Relaxed structures from a DFT study of Ba on Hf's site in HfS2 (P-3m1)

They can include metastable forms and reference structures, such as a clean host or a free molecule. Learned potentials proposed many of the starting structures, and made any amorphous part.

A periodic cell (BaHf35S72, charge +2), relaxed in r2SCAN+rVV10:
108
Lattice="10.8913 -6.2881 -5.8801 0 12.5762 -5.8801 10.8913 6.2881 5.8801" pbc="T T T"
S 11.016 -2.099 -7.304
S 9.089 1.01 -7.262
S 7.314 4.168 -7.319
S 10.916 4.164 -7.268
S 9.108 7.302 -7.336
S 12.728 7.309 -7.267
S 10.924 10.424 -7.316
S 18.205 10.354 -7.298
S 14.547 10.464 -7.259
S 12.744 1.047 -7.235
S 14.525 4.176 -7.242
S 5.411 7.317 -7.218
S 16.341 7.285 -7.234
S 7.247 10.491 -7.217
S 3.609 10.475 -6.967
Hf 10.897 -0.024 -5.854
Hf 10.947 6.242 -5.851
Hf 7.361 6.25 -5.891
Hf 9.142 9.341 -5.89
Hf 18.264 12.527 -5.915
Hf 7.312 -0.088 -5.798
Hf 14.534 0.048 -5.763
Hf 9.105 3.101 -5.842
Hf 12.713 3.124 -5.8
Hf 16.326 3.137 -5.804
Hf 18.106 6.233 -5.763
Hf 14.529 6.269 -5.802
Hf 5.507 9.377 -5.765
Hf 12.741 9.406 -5.838
Hf 16.343 9.417 -5.848
Hf 14.606 12.554 -5.797
Hf 12.77 -3.072 -5.74
Hf 19.92 9.322 -5.733
Hf 7.457 12.437 -5.658
Hf 3.845 6.159 -5.648
Hf 3.683 12.474 -5.353
Hf 1.913 9.413 -5.35
S 11.009 -4.406 -4.797
S 20.184 11.507 -4.771
S 9.119 -1.117 -4.425
S 7.257 2.095 -4.419
S 10.893 2.061 -4.392
S 5.562 5.153 -4.36
S 9.091 5.216 -4.418
S 12.691 5.233 -4.374
S 7.352 8.315 -4.407
S 10.905 8.36 -4.416
S 14.537 8.376 -4.389
S 9.187 11.451 -4.366
S 12.686 11.511 -4.42
S 16.397 11.503 -4.42
S 12.72 -1.035 -4.348
S 14.527 2.126 -4.34
S 16.298 5.2 -4.341
S 18.129 8.339 -4.344
S 1.715 11.572 -4.335
S 3.761 8.249 -4.232
S 5.613 11.459 -4.235
S 19.551 1.266 -1.66
S 2.907 1.251 -1.485
S 11.235 15.705 -1.478
S 9.005 0.964 -1.4
S 12.746 1.014 -1.433
S 16.279 1.037 -1.391
S 4.981 1.195 -1.441
S 10.9 4.145 -1.449
S 7.233 4.176 -1.355
S 14.543 4.166 -1.404
S 18.12 4.224 -1.393
S 5.462 7.335 -1.353
S 9.076 7.321 -1.416
S 12.739 7.33 -1.448
S 16.375 7.293 -1.435
S 7.257 10.444 -1.354
S 10.881 10.491 -1.357
S 14.551 10.56 -1.393
S 12.329 13.944 -1.438
S 3.722 4.303 -1.312
S 9.01 13.47 -1.311
Hf 10.985 -0.038 -0.054
Hf 10.924 6.254 -0.088
Hf 16.408 9.341 -0.055
Hf 20.051 3.045 -0.043
Hf 9.078 3.097 -0.023
Hf 12.743 3.091 -0.013
Hf 14.574 6.259 -0.012
Hf 9.058 9.39 0.047
Hf 12.736 9.429 -0.023
Hf 16.387 3.098 0.053
Hf 7.277 6.303 0.051
Hf 5.442 3.263 0.198
Hf 10.773 12.498 0.194
S 7.268 2.044 1.445
S 10.892 2.045 1.374
S 18.225 2.041 1.441
S 9.144 5.2 1.449
S 12.718 5.218 1.43
S 10.945 8.321 1.45
S 14.555 8.386 1.374
S 12.741 11.528 1.442
S 14.517 2.09 1.486
S 16.328 5.224 1.485
S 7.274 8.364 1.48
S 5.494 5.306 1.572
S 9.029 11.431 1.568
S 3.688 2.167 1.65
S 10.843 14.561 1.653
Ba 11.169 6.117 4.142

A periodic cell (BaHf35S72, charge -1, atomic moments summing to 0.7 μB), relaxed in r2SCAN+rVV10:
108
Lattice="10.8913 -6.2881 -5.8801 0 12.5762 -5.8801 10.8913 6.2881 5.8801" pbc="T T T"
Ba 10.882 6.307 -10.049
S 10.885 -2.058 -7.404
S 9.069 1.084 -7.397
S 12.71 1.086 -7.392
S 5.469 7.322 -7.389
S 16.305 7.316 -7.376
S 3.653 10.461 -7.375
S 7.292 10.466 -7.381
S 14.483 10.466 -7.375
S 18.122 10.462 -7.37
S 7.243 4.185 -7.349
S 10.888 4.226 -7.34
S 14.533 4.181 -7.333
S 9.096 7.323 -7.337
S 12.677 7.321 -7.332
S 10.885 10.5 -7.326
Hf 10.89 0.01 -5.955
Hf 9.047 3.132 -5.923
Hf 12.725 3.133 -5.914
Hf 7.232 6.274 -5.918
Hf 14.539 6.276 -5.906
Hf 5.455 9.431 -5.935
Hf 16.325 9.427 -5.927
Hf 9.077 9.461 -5.907
Hf 12.697 9.46 -5.904
Hf 10.886 6.293 -5.818
S 9.03 -0.909 -4.522
S 12.741 -0.91 -4.517
S 7.24 2.098 -4.508
S 10.882 2.123 -4.511
S 14.531 2.099 -4.5
S 5.433 5.223 -4.505
S 9.052 5.228 -4.47
S 12.716 5.228 -4.463
S 16.339 5.223 -4.492
S 3.722 8.28 -4.506
S 18.046 8.278 -4.493
S 7.28 8.366 -4.5
S 10.886 8.4 -4.455
S 14.49 8.368 -4.493
S 5.577 11.504 -4.504
S 9.08 11.541 -4.493
S 12.694 11.543 -4.491
S 16.194 11.501 -4.497
S 10.891 -3.448 -4.306
S 2.435 11.175 -4.278
S 19.336 11.169 -4.27
S 5.459 1.061 -1.488
S 9.101 1.077 -1.484
S 12.676 1.077 -1.482
S 16.32 1.057 -1.481
S 3.649 4.205 -1.498
S 7.265 4.198 -1.473
S 10.888 4.211 -1.458
S 14.512 4.194 -1.469
S 18.124 4.202 -1.496
S 5.479 7.346 -1.484
S 9.087 7.33 -1.458
S 12.687 7.33 -1.461
S 16.295 7.346 -1.495
S 7.267 10.446 -1.479
S 14.507 10.446 -1.494
S 10.884 10.479 -1.468
S 9.074 13.613 -1.475
S 12.695 13.608 -1.485
S 1.743 1.005 -1.218
S 20.035 1.003 -1.202
S 10.886 16.852 -1.186
Hf 7.254 0.006 -0.087
Hf 14.523 0.005 -0.079
Hf 1.801 3.142 -0.069
Hf 19.971 3.145 -0.06
Hf 3.626 6.28 -0.089
Hf 18.15 6.283 -0.1
Hf 7.266 12.586 -0.074
Hf 14.51 12.586 -0.097
Hf 3.619 -0.005 -0.045
Hf 10.889 0.024 -0.03
Hf 18.154 -0.008 -0.031
Hf 5.438 3.144 -0.039
Hf 16.338 3.143 -0.031
Hf 9.071 3.153 -0.035
Hf 12.702 3.15 -0.031
Hf 7.263 6.283 -0.036
Hf 10.887 6.29 -0.002
Hf 14.512 6.284 -0.042
Hf 5.467 9.421 -0.031
Hf 9.08 9.432 -0.031
Hf 12.694 9.435 -0.041
Hf 16.308 9.422 -0.047
Hf 10.887 12.588 -0.027
Hf 9.07 15.732 -0.021
Hf 12.703 15.73 -0.029
S 3.647 2.115 1.401
S 7.262 2.094 1.379
S 10.886 2.115 1.41
S 14.511 2.097 1.386
S 18.129 2.116 1.412
S 9.071 5.242 1.419
S 12.708 5.245 1.416
S 5.441 5.252 1.38
S 16.336 5.255 1.375
S 7.269 8.377 1.411
S 10.892 8.389 1.416
S 14.51 8.382 1.399
S 9.065 11.523 1.388
S 12.716 11.526 1.378
S 10.891 14.643 1.43

A periodic cell (BaHf35S72, charge +1, atomic moments summing to 0.7 μB), relaxed in r2SCAN+rVV10:
108
Lattice="10.8913 -6.2881 -5.8801 0 12.5762 -5.8801 10.8913 6.2881 5.8801" pbc="T T T"
Ba 10.853 6.62 -9.952
S 10.92 -2.044 -7.511
S 12.787 1.129 -7.453
S 9.047 1.021 -7.356
S 14.521 4.21 -7.368
S 5.468 7.315 -7.366
S 16.292 7.328 -7.381
S 18.114 10.439 -7.38
S 7.237 4.16 -7.305
S 10.871 4.235 -7.335
S 9.088 7.33 -7.291
S 12.653 7.341 -7.296
S 14.454 10.445 -7.343
S 3.628 10.498 -7.338
S 7.291 10.459 -7.347
S 10.884 10.477 -7.238
Hf 11.014 0.066 -6.114
Hf 9.06 3.12 -5.907
Hf 5.397 3.173 -5.85
Hf 12.734 3.179 -5.923
Hf 7.231 6.272 -5.895
Hf 14.542 6.295 -5.91
Hf 5.436 9.426 -5.927
Hf 16.321 9.426 -5.917
Hf 10.871 12.591 -5.854
Hf 10.875 6.285 -5.77
Hf 9.052 9.458 -5.827
Hf 12.698 9.459 -5.817
S 12.776 -0.905 -4.582
S 9.429 -1.27 -4.452
S 7.267 1.982 -4.503
S 10.911 2.063 -4.55
S 14.544 2.118 -4.529
S 5.44 5.223 -4.458
S 16.331 5.221 -4.518
S 3.699 8.297 -4.486
S 18.07 8.293 -4.499
S 7.246 8.354 -4.462
S 14.508 8.351 -4.457
S 5.51 11.502 -4.476
S 16.221 11.512 -4.502
S 10.486 -3.043 -4.361
S 9.043 5.193 -4.443
S 12.724 5.22 -4.45
S 10.873 8.377 -4.397
S 9.045 11.542 -4.437
S 12.692 11.55 -4.435
S 2.292 11.216 -4.251
S 19.44 11.24 -4.307
S 18.013 4.251 -1.621
S 9.081 1.045 -1.452
S 16.267 1.029 -1.515
S 12.64 1.051 -1.458
S 3.671 4.208 -1.522
S 7.243 4.177 -1.457
S 10.869 4.192 -1.452
S 14.46 4.206 -1.464
S 9.095 7.318 -1.47
S 16.247 7.35 -1.504
S 5.505 7.356 -1.523
S 14.534 10.419 -1.457
S 7.273 10.46 -1.512
S 10.904 10.464 -1.469
S 9.08 13.614 -1.484
S 12.707 13.607 -1.477
S 19.998 0.919 -1.39
S 5.416 1.055 -1.436
S 12.704 7.315 -1.437
S 10.893 16.83 -1.242
S 1.606 1.031 -1.069
Hf 19.836 3.08 -0.475
Hf 17.973 6.336 -0.209
Hf 7.23 -0.011 -0.05
Hf 14.502 -0.019 -0.072
Hf 18.132 -0.038 -0.074
Hf 16.273 3.102 -0.078
Hf 1.871 3.26 -0.15
Hf 3.698 6.337 -0.105
Hf 5.49 9.445 -0.073
Hf 9.081 9.437 -0.056
Hf 7.267 12.597 -0.092
Hf 14.496 12.591 -0.073
Hf 3.578 0.017 0
Hf 5.456 3.139 0.016
Hf 9.064 3.134 -0.025
Hf 12.674 3.124 -0.026
Hf 7.271 6.284 -0.045
Hf 10.865 6.282 -0.001
Hf 14.44 6.258 0.031
Hf 12.692 9.426 -0.011
Hf 10.881 12.576 -0.036
Hf 9.084 15.741 -0.027
Hf 12.67 15.729 -0.025
S 18.172 2.144 1.255
S 7.244 2.089 1.414
S 10.868 2.116 1.44
S 14.51 2.092 1.387
S 3.569 2.177 1.422
S 9.058 5.235 1.416
S 16.379 5.228 1.355
S 5.442 5.273 1.385
S 7.259 8.387 1.38
S 10.873 8.38 1.411
S 14.502 8.363 1.443
S 9.056 11.518 1.37
S 12.712 11.521 1.388
S 10.878 14.631 1.424
S 12.681 5.219 1.451

A periodic cell (BaHf17S36, charge +2), relaxed in r2SCAN+rVV10:
54
Lattice="10.8913 0 0 5.4457 9.4321 0 0 0 11.7602" pbc="T T T"
S 7.275 2.105 1.139
S 12.739 5.224 1.331
S 3.583 2.101 1.371
S 5.432 5.283 1.369
S 10.549 2.992 1.46
S 9.499 4.8 1.506
S 11.416 8.226 1.5
S 13.514 8.26 1.496
S 8.114 7.895 1.558
Ba 5.441 9.376 1.984
S 5.48 0.988 4.438
S 3.65 4.157 4.436
S 7.309 4.157 4.438
S 1.817 0.985 4.458
S 9.133 0.994 4.475
S 10.935 4.163 4.504
S 5.478 7.327 4.464
S 9.134 7.278 4.501
S 12.73 7.276 4.505
Hf 5.477 3.103 5.841
Hf 1.86 3.113 5.896
Hf 9.107 3.119 5.899
Hf 3.651 6.226 5.903
Hf 7.311 6.236 5.894
Hf 10.926 6.242 5.944
Hf 9.124 9.383 5.893
Hf 12.718 9.382 5.903
Hf 5.477 9.387 6.042
S 3.666 2.05 7.298
S 7.283 2.058 7.296
S 10.93 2.074 7.347
S 5.481 5.195 7.298
S 9.09 5.189 7.341
S 12.757 5.183 7.34
S 14.537 8.325 7.348
S 10.921 8.359 7.341
S 7.314 8.33 7.353
S 10.926 4.235 10.114
S 12.682 7.285 10.127
S 9.131 1.005 10.169
S 5.254 1.107 10.183
S 3.591 4.223 10.216
S 7.113 4.329 10.181
S 9.095 7.321 10.242
S 1.524 0.976 10.644
S 5.345 7.641 10.665
Hf 7.223 0.129 11.273
Hf 8.961 3.113 11.252
Hf 3.471 0.088 11.617
Hf 12.698 3.213 11.62
Hf 10.891 6.271 11.567
Hf 14.432 6.262 11.626
Hf 7.092 6.401 11.6
Hf 5.396 3.179 11.729

A periodic cell (BaHf17S36, charge +2), relaxed in HSE06:
54
Lattice="10.8913 0 0 5.4457 9.4321 0 0 0 11.7602" pbc="T T T"
Hf 10.94 6.252 0.031
Hf 1.903 3.172 0.132
Hf 3.636 6.219 0.139
Hf 12.872 9.341 0.137
Hf 9.252 3.027 0.155
Hf 5.447 3.162 0.184
Hf 7.375 6.321 0.519
Hf 9.112 9.302 0.499
S 11.001 1.765 1.061
S 14.837 8.464 1.083
S 7.245 2.11 1.512
S 12.744 5.21 1.545
S 3.658 2.154 1.632
S 9.23 5.097 1.579
S 5.405 5.193 1.646
S 11.091 8.322 1.577
S 7.201 8.43 1.598
S 1.806 1.111 4.411
S 5.416 1.075 4.419
S 9.016 1.104 4.406
S 3.581 4.247 4.42
S 7.245 4.241 4.421
S 5.405 7.353 4.414
S 10.855 4.233 4.465
S 9.052 7.376 4.472
S 12.674 7.385 4.465
Hf 10.859 0.048 5.711
Hf 5.409 3.189 5.819
Hf 3.62 0.056 5.862
Hf 7.212 0.052 5.87
Hf 9.025 3.194 5.87
Hf 12.688 3.207 5.861
Hf 7.227 6.311 5.866
Hf 10.865 6.327 5.92
Hf 14.476 6.316 5.867
S 10.861 2.1 7.295
S 3.606 2.157 7.266
S 7.202 2.154 7.265
S 5.401 5.268 7.265
S 9.031 5.275 7.321
S 12.689 5.275 7.328
S 7.197 8.444 7.283
S 10.857 8.443 7.322
S 14.526 8.45 7.299
Ba 10.885 0.062 9.757
S 8.216 1.542 10.202
S 2.818 1.174 10.275
S 4.907 1.203 10.264
S 6.833 4.645 10.259
S 5.786 6.445 10.309
S 3.602 4.208 10.429
S 10.909 4.15 10.389
S 12.753 7.327 10.388
S 9.054 7.332 10.631

A periodic cell (BaHf17S36, charge +1, net moment 1 μB), relaxed in HSE06:
54
Lattice="10.8913 0 0 5.4457 9.4321 0 0 0 11.7602" pbc="T T T"
S 7.266 2.127 1.237
S 5.457 5.29 1.344
S 12.717 5.259 1.311
S 3.582 2.128 1.399
S 10.951 8.299 1.371
S 10.552 3.054 1.494
S 9.484 4.836 1.483
S 13.831 8.184 1.521
S 7.959 7.839 1.559
Ba 0.05 0.069 1.841
S 5.476 1.031 4.42
S 3.65 4.181 4.424
S 7.307 4.184 4.428
S 5.481 7.367 4.435
S 1.821 1.03 4.454
S 9.139 1.033 4.45
S 10.939 4.194 4.498
S 9.134 7.315 4.478
S 12.72 7.313 4.464
Hf 5.477 3.138 5.845
Hf 9.108 3.149 5.896
Hf 1.86 3.151 5.906
Hf 3.651 6.269 5.862
Hf 7.306 6.276 5.87
Hf 10.928 6.28 5.927
Hf 9.126 9.415 5.879
Hf 12.722 9.415 5.869
Hf 5.474 9.42 6.004
S 3.669 2.078 7.303
S 7.288 2.081 7.293
S 10.929 2.1 7.345
S 5.476 5.239 7.283
S 9.089 5.228 7.325
S 12.762 5.232 7.329
S 7.312 8.367 7.335
S 10.929 8.393 7.325
S 14.531 8.359 7.323
S 10.906 4.208 10.114
S 12.706 7.329 10.136
S 5.32 1.076 10.236
S 3.605 4.214 10.226
S 7.121 4.252 10.164
S 9.073 7.313 10.213
S 9.156 0.921 10.332
S 5.373 7.547 10.458
S 1.555 0.947 10.714
Hf 8.971 3.08 11.291
Hf 7.229 0.064 11.517
Hf 10.936 6.304 11.545
Hf 7.09 6.379 11.512
Hf 12.727 3.21 11.61
Hf 3.563 0.018 11.696
Hf 5.396 3.158 11.732
Hf 14.481 6.336 11.656

A periodic cell (BaHf17S36), relaxed in HSE06 with forces of up to 0.11 eV/Å left:
54
Lattice="10.8913 0 0 5.4457 9.4321 0 0 0 11.7602" pbc="T T T"
Hf 9.04 3.031 0.082
Hf 10.87 6.171 0.05
Hf 3.663 6.324 0.054
Hf 7.23 6.285 0.069
Hf 1.881 3.173 0.189
Hf 5.461 3.216 0.177
Hf 12.789 9.281 0.263
Hf 9.059 9.249 0.449
S 10.942 1.795 1.04
S 7.116 8.36 1.403
S 14.613 8.379 1.409
S 9.065 5.122 1.481
S 12.706 5.194 1.538
S 7.21 2.038 1.57
S 3.664 2.079 1.62
S 5.425 5.261 1.573
S 10.946 8.219 1.621
S 1.83 1.093 4.415
S 5.457 1.077 4.443
S 9.067 1.098 4.428
S 3.635 4.257 4.432
S 7.28 4.251 4.438
S 5.452 7.347 4.445
S 10.886 4.234 4.455
S 9.077 7.365 4.478
S 12.72 7.373 4.488
Hf 10.897 0.035 5.766
Hf 5.457 3.194 5.841
Hf 12.728 3.2 5.835
Hf 3.646 0.046 5.86
Hf 7.264 0.046 5.888
Hf 9.062 3.192 5.873
Hf 7.261 6.313 5.906
Hf 10.897 6.323 5.916
Hf 14.531 6.317 5.909
S 10.905 2.116 7.289
S 3.64 2.155 7.255
S 7.252 2.152 7.284
S 5.452 5.259 7.31
S 9.076 5.267 7.333
S 12.717 5.258 7.324
S 7.243 8.447 7.307
S 10.89 8.436 7.32
S 14.561 8.448 7.315
Ba 11.01 0.282 10.015
S 2.931 1.159 10.214
S 8.258 1.189 10.219
S 5.438 6.851 10.217
S 5.034 1.171 10.295
S 10.925 4.086 10.385
S 7.229 4.156 10.446
S 12.658 7.307 10.434
S 3.636 4.177 10.464
S 9.1 7.322 10.483

A periodic cell (BaHf17S36, charge -1, net moment 1 μB), relaxed in HSE06:
54
Lattice="10.8913 0 0 5.4457 9.4321 0 0 0 11.7602" pbc="T T T"
S 9.087 5.247 1.309
S 12.684 5.261 1.31
S 10.919 8.335 1.342
S 3.666 2.106 1.369
S 7.248 2.088 1.358
S 5.44 5.302 1.376
Ba 5.407 9.304 1.448
S 13.772 8.101 1.545
S 10.915 2.683 1.582
S 7.964 8.126 1.561
S 1.803 1.03 4.427
S 5.452 1.037 4.427
S 9.098 1.031 4.429
S 3.631 4.194 4.425
S 7.27 4.192 4.425
S 5.45 7.348 4.43
S 10.898 4.208 4.459
S 9.1 7.319 4.468
S 12.697 7.32 4.476
Hf 1.818 3.145 5.862
Hf 5.45 3.139 5.853
Hf 9.087 3.147 5.862
Hf 3.626 6.278 5.879
Hf 7.278 6.282 5.871
Hf 10.897 6.281 5.915
Hf 5.451 9.429 5.934
Hf 9.085 9.424 5.867
Hf 12.705 9.423 5.875
S 3.63 2.09 7.289
S 7.271 2.093 7.289
S 10.897 2.098 7.312
S 5.454 5.238 7.294
S 9.065 5.221 7.314
S 12.726 5.218 7.315
S 7.271 8.376 7.314
S 10.894 8.398 7.313
S 14.524 8.376 7.316
S 5.439 1.136 10.205
S 10.9 4.158 10.191
S 12.678 7.337 10.151
S 9.092 7.353 10.169
S 3.639 4.195 10.254
S 7.269 4.208 10.267
S 1.712 0.981 10.459
S 9.211 0.968 10.486
S 5.436 7.506 10.542
Hf 7.258 0.052 11.542
Hf 3.62 0.049 11.593
Hf 10.881 6.249 11.616
Hf 7.286 6.326 11.642
Hf 14.492 6.296 11.612
Hf 1.798 3.099 11.689
Hf 9.117 3.113 11.691
Hf 5.461 3.196 11.734

A periodic cell (BaHf17S36, charge -2), relaxed in HSE06 with forces of up to 0.11 eV/Å left:
54
Lattice="10.8913 0 0 5.4457 9.4321 0 0 0 11.7602" pbc="T T T"
S 9.079 5.238 1.297
S 12.696 5.246 1.312
S 10.892 8.367 1.313
Ba 16.33 9.429 1.271
S 3.633 2.1 1.377
S 7.265 2.099 1.378
S 5.448 5.248 1.379
S 10.9 2.75 1.565
S 7.837 8.065 1.56
S 13.947 8.055 1.565
S 1.808 1.04 4.433
S 5.451 1.046 4.432
S 9.094 1.042 4.434
S 3.632 4.192 4.434
S 7.27 4.192 4.433
S 5.453 7.351 4.437
S 10.897 4.208 4.468
S 9.096 7.326 4.465
S 12.698 7.327 4.468
Hf 0.004 0.002 5.917
Hf 1.819 3.148 5.872
Hf 5.453 3.145 5.86
Hf 9.084 3.149 5.872
Hf 3.627 6.284 5.873
Hf 7.275 6.285 5.871
Hf 10.895 6.287 5.911
Hf 9.087 9.427 5.867
Hf 12.705 9.427 5.87
S 3.634 2.092 7.292
S 7.268 2.094 7.293
S 10.896 2.101 7.31
S 5.452 5.243 7.294
S 9.066 5.229 7.314
S 12.726 5.228 7.312
S 7.271 8.381 7.307
S 10.896 8.401 7.311
S 14.522 8.381 7.307
S 10.891 4.197 10.185
S 9.084 7.333 10.188
S 12.7 7.334 10.188
S 5.449 1.072 10.258
S 3.648 4.185 10.26
S 7.245 4.183 10.258
S 1.738 1.002 10.436
S 9.155 0.994 10.445
S 5.441 7.437 10.455
Hf 9.109 3.124 11.654
Hf 12.684 3.123 11.658
Hf 5.45 3.154 11.717
Hf 7.261 6.323 11.657
Hf 10.893 6.289 11.679
Hf 14.518 6.313 11.656
Hf 9.051 9.429 11.654
Hf 12.724 9.429 11.659

A periodic cell (BaHf17S36, charge +2), relaxed in DD-RSH-CAM:
54
Lattice="10.8913 0 0 5.4457 9.4321 0 0 0 11.7602" pbc="T T T"
Hf 10.939 6.253 0.029
Hf 1.905 3.17 0.131
Hf 3.639 6.218 0.139
Hf 12.871 9.343 0.14
Hf 9.25 3.026 0.157
Hf 5.453 3.158 0.18
Hf 7.371 6.32 0.524
Hf 9.111 9.305 0.503
S 11.001 1.758 1.06
S 14.844 8.467 1.081
S 7.247 2.108 1.522
S 12.745 5.209 1.546
S 3.662 2.157 1.636
S 9.232 5.097 1.583
S 11.091 8.32 1.582
S 7.195 8.433 1.604
S 5.404 5.188 1.651
S 1.807 1.111 4.406
S 5.416 1.073 4.415
S 9.015 1.105 4.403
S 3.58 4.248 4.416
S 7.246 4.242 4.417
S 5.406 7.351 4.408
S 10.854 4.235 4.462
S 9.052 7.376 4.466
S 12.672 7.385 4.462
Hf 10.859 0.047 5.708
Hf 5.41 3.189 5.818
Hf 3.619 0.055 5.862
Hf 7.213 0.051 5.871
Hf 9.025 3.194 5.87
Hf 12.688 3.206 5.861
Hf 7.227 6.312 5.865
Hf 10.863 6.328 5.92
Hf 14.477 6.317 5.867
S 10.86 2.099 7.298
S 3.607 2.156 7.269
S 7.202 2.154 7.269
S 5.402 5.268 7.269
S 9.029 5.276 7.325
S 12.689 5.275 7.33
S 7.196 8.444 7.287
S 10.857 8.444 7.326
S 14.528 8.451 7.302
Ba 10.886 0.063 9.754
S 8.205 1.548 10.198
S 2.821 1.173 10.272
S 4.905 1.202 10.259
S 6.833 4.648 10.254
S 5.788 6.444 10.307
S 10.908 4.147 10.388
S 3.605 4.207 10.424
S 12.756 7.328 10.387
S 9.049 7.334 10.633

A periodic cell (BaHf17S36, charge +1, net moment 1 μB), relaxed in DD-RSH-CAM with forces of up to 0.11 eV/Å left:
54
Lattice="10.8913 0 0 5.4457 9.4321 0 0 0 11.7602" pbc="T T T"
S 7.27 2.133 1.234
S 5.462 5.298 1.336
S 12.714 5.257 1.306
S 3.576 2.126 1.393
S 10.944 8.296 1.371
S 10.551 3.059 1.494
S 9.487 4.838 1.483
S 13.833 8.181 1.518
S 7.966 7.836 1.556
Ba 0.048 0.068 1.847
S 5.475 1.028 4.423
S 3.653 4.177 4.437
S 7.31 4.185 4.429
S 5.482 7.368 4.437
S 1.817 1.027 4.456
S 9.143 1.032 4.452
S 10.933 4.191 4.499
S 9.133 7.317 4.475
S 12.719 7.319 4.461
Hf 5.488 3.133 5.846
Hf 1.856 3.148 5.911
Hf 9.102 3.147 5.899
Hf 3.651 6.275 5.861
Hf 7.307 6.275 5.867
Hf 10.928 6.283 5.926
Hf 9.126 9.414 5.879
Hf 12.723 9.418 5.87
Hf 5.473 9.416 6.008
S 3.676 2.078 7.3
S 7.291 2.077 7.299
S 10.922 2.1 7.346
S 5.477 5.236 7.278
S 9.09 5.229 7.326
S 12.763 5.234 7.33
S 7.316 8.363 7.332
S 10.931 8.397 7.327
S 14.527 8.361 7.325
S 10.909 4.211 10.111
S 12.704 7.334 10.14
S 5.318 1.08 10.237
S 3.604 4.213 10.225
S 7.116 4.25 10.158
S 9.08 7.316 10.207
S 9.163 0.916 10.352
S 5.373 7.546 10.465
S 1.542 0.942 10.723
Hf 8.973 3.085 11.284
Hf 7.223 0.069 11.521
Hf 10.935 6.302 11.543
Hf 7.097 6.378 11.505
Hf 12.726 3.206 11.603
Hf 3.562 0.019 11.689
Hf 5.396 3.162 11.731
Hf 14.48 6.331 11.653

A periodic cell (BaHf17S36), relaxed in DD-RSH-CAM:
54
Lattice="10.8913 0 0 5.4457 9.4321 0 0 0 11.7602" pbc="T T T"
Hf 9.042 3.032 0.083
Hf 10.87 6.171 0.05
Hf 3.663 6.322 0.054
Hf 7.23 6.285 0.069
Hf 1.882 3.171 0.188
Hf 5.463 3.214 0.175
Hf 12.787 9.282 0.268
Hf 9.057 9.252 0.454
S 10.943 1.785 1.036
S 7.109 8.361 1.405
S 14.616 8.38 1.411
S 9.064 5.123 1.484
S 12.706 5.193 1.54
S 7.212 2.04 1.575
S 3.666 2.082 1.625
S 5.425 5.26 1.575
S 10.945 8.216 1.627
S 1.831 1.092 4.411
S 5.458 1.076 4.439
S 9.064 1.098 4.424
S 3.635 4.259 4.429
S 7.28 4.252 4.434
S 5.452 7.345 4.44
S 10.885 4.236 4.452
S 9.077 7.364 4.474
S 12.72 7.373 4.484
Hf 10.897 0.034 5.764
Hf 5.457 3.193 5.841
Hf 12.728 3.2 5.834
Hf 3.647 0.045 5.86
Hf 7.263 0.045 5.888
Hf 9.062 3.191 5.873
Hf 7.26 6.315 5.906
Hf 10.897 6.324 5.917
Hf 14.531 6.319 5.91
S 10.906 2.115 7.291
S 3.639 2.154 7.259
S 7.252 2.152 7.288
S 5.452 5.259 7.313
S 9.076 5.267 7.336
S 12.717 5.257 7.327
S 7.243 8.449 7.31
S 10.89 8.436 7.324
S 14.561 8.45 7.319
Ba 11.011 0.283 10.01
S 2.934 1.158 10.212
S 8.252 1.189 10.217
S 5.437 6.851 10.21
S 5.032 1.171 10.291
S 10.926 4.083 10.382
S 7.23 4.156 10.442
S 12.658 7.31 10.433
S 3.637 4.176 10.46
S 9.099 7.326 10.483

A periodic cell (BaHf17S36, charge -1, net moment 1 μB), relaxed in DD-RSH-CAM:
54
Lattice="10.8913 0 0 5.4457 9.4321 0 0 0 11.7602" pbc="T T T"
S 9.088 5.247 1.303
S 12.684 5.264 1.309
S 10.917 8.335 1.339
S 3.665 2.108 1.367
S 7.251 2.084 1.358
S 5.438 5.303 1.369
S 13.77 8.087 1.542
Ba 5.397 9.303 1.455
S 10.92 2.689 1.579
S 7.962 8.127 1.558
S 1.803 1.031 4.432
S 5.453 1.041 4.427
S 9.097 1.034 4.434
S 3.634 4.19 4.429
S 7.271 4.189 4.422
S 5.45 7.351 4.435
S 10.896 4.203 4.459
S 9.096 7.32 4.468
S 12.697 7.322 4.476
Hf 0.005 0.002 5.936
Hf 1.82 3.146 5.863
Hf 5.455 3.141 5.851
Hf 9.082 3.151 5.864
Hf 3.626 6.274 5.878
Hf 7.278 6.274 5.869
Hf 10.895 6.279 5.914
Hf 9.089 9.427 5.866
Hf 12.702 9.426 5.875
S 3.636 2.093 7.286
S 7.269 2.095 7.29
S 10.895 2.107 7.309
S 5.453 5.235 7.292
S 9.064 5.221 7.317
S 12.726 5.218 7.317
S 7.276 8.371 7.306
S 10.894 8.397 7.313
S 14.52 8.375 7.31
S 12.679 7.34 10.15
S 5.439 1.138 10.205
S 10.899 4.16 10.19
S 9.093 7.356 10.171
S 3.644 4.191 10.253
S 7.27 4.206 10.271
S 1.705 0.978 10.472
S 9.218 0.96 10.501
S 5.434 7.512 10.55
Hf 7.251 0.052 11.543
Hf 3.624 0.052 11.595
Hf 7.283 6.328 11.642
Hf 10.884 6.251 11.614
Hf 14.495 6.294 11.605
Hf 1.802 3.101 11.683
Hf 9.117 3.11 11.688
Hf 5.463 3.194 11.733
